{"formula": "SrO", "sg": "P63/mmc", "case": "started as wurtzite", "xc": "r2SCAN+D3(BJ)", "energy difference ΔE vs. the rock salt (B1) structure [meV/atom]": 104.6}
{"formula": "C4Mn2MoSi", "sg": "P3m1, #156", "xc": "PET-OMat-S (machine-learned potential)", "G_Hill [GPa]": 55.30, "Young's modulus E in the Hill approximation [GPa]": 152.8, "single-crystal elastic constant C11 [GPa]": 302.7, "single-crystal elastic constant C12 [GPa]": 157.6, "single-crystal elastic constant C13 [GPa]": 156.4, "single-crystal elastic constant C33 [GPa]": 408.0}
{"formula": "Mg2Al2Te4Se", "sg": "P-3m1", "case": "+0.5% uniaxial strain along [1-100]", "xc": "r2SCAN+D3(BJ)", "remark": "without LO-TO splitting", "highest phonon wavenumber at q = 0 (without LO–TO splitting) [cm⁻¹]": 417}
{"formula": "B3 MgTe", "case": "ε = -3.6% along [001], all other strain components zero", "xc": "HSE06", "calculated bandgap [eV]": 3.4, "observed": "unstrained MgTe (F-43m): band gap = 3.5 eV (quoted in the Experimental column of Table 1)"}
{"formula": "Ag2CdGeS4", "sg": "I-42m, #121", "case": "-2% axial strain in the [100] direction", "xc": "r2SCAN", "cell volume per atom [A^3/atom]": 23}
{"formula": "CsH2K", "sg": "R3m, #160", "xc": "PBEsol", "single-crystal elastic constant C13 [GPa]": 4.55, "single-crystal elastic constant C33 [GPa]": 31.66, "single-crystal elastic constant C44 [GPa]": 7.37, "Poisson's ratio (Voigt–Reuss–Hill average)": 0.232, "longitudinal sound speed in the polycrystalline material [km s⁻¹]": 2.872, "transverse acoustic velocity v_T in polycrystalline form [km s⁻¹]": 1.696}
{"formula": "Bi4CdHgSiSn", "sg": "I-4, #82", "xc": "r2SCAN", "formation enthalpy [eV per atom]": 0.2}
{"formula": "Cl2V", "sg": "C2/m, #12", "xc": "r2SCAN+D3(BJ)-ATM", "maximum local spin moment [Bohr magnetons]": 2.565}
{"formula": "HgIn2SeTe3", "sg": "Cm, #8", "xc": "PET-OMAD-S (machine-learned potential)", "transverse acoustic velocity v_T in polycrystalline form [km s⁻¹]": 1.538, "Debye temperature derived from elastic moduli [K]": 158.5}
{"formula": "hexagonal FeInO3", "case": "P = 9 GPa", "xc": "LDA", "remark": "not the ground state", "DOS near E_F (about ±0.2 eV) [states/eV per atom]": 0.667, "spin polarization near the Fermi level [%]": -80.14, "maximum local spin moment [Bohr magnetons]": 2.355}
{"formula": "LaO3Tl", "sg": "P63/mmc, #194", "xc": "r2SCAN", "mass per unit volume [g/cm3]": 7.857, "mean nearest-neighbour (NN) spacing [Å]": 2.230, "a-axis lattice constant [Å]": 3.954, "unit cell dimension c [Å]": 12.22, "mean Tl-site bond distance (CN = 5) [Å]": 2.224}
{"formula": "Ir3Sc2Ti", "sg": "P2/m, #10", "xc": "SG4", "DOS near E_F (about ±0.4 eV) [states/eV per atom]": 0.556}